First-principles data

* Cd₃Hg₃S₄Se₂ in P3m1: DFT-LDA (remark: doubtful: it includes the strain energy of another functional's geometry) E_form -0.41 eV atom⁻¹
* ordered Cs₁.₅Rb₀.₅LiP in Pm, under uniaxial strain of +3% in the [100] direction, other dimensions fixed: DFT (PBEsol) (remark: doubtful) average high-frequency dielectric constant 6.447, zero-frequency electronic refractive index (directional average) 2.539
* H2P2ZrO6 in P-3m1: r2SCANh computed bandgap 5.90 eV
* YNiHgSi2 in I-4m2: mBEEF E_form -0.40 eV atom⁻¹
* YCo in P2₁/m: DFT (PBEsol) computed bandgap 0.00 eV
* CrSe (chromium(II) selenide) in P6₃/mmc: MACE-MPA-0 (machine-learned potential) (remark: not the ground state) volume 19.1 A^3/atom; vs experiment: volume 17.97 Å³/atom (diffraction)
* B19 TiAu in Pmma, +0.5% biaxial strain in the (001) plane: EAM (force field) volume 18.0 A^3/atom; vs experiment: unstrained TiAu (Pm-3m): volume 17.23 Å³/atom (diffraction)
* Sr2TeI2 in P-3m1: vdW-DF2 computed bandgap 2.78 eV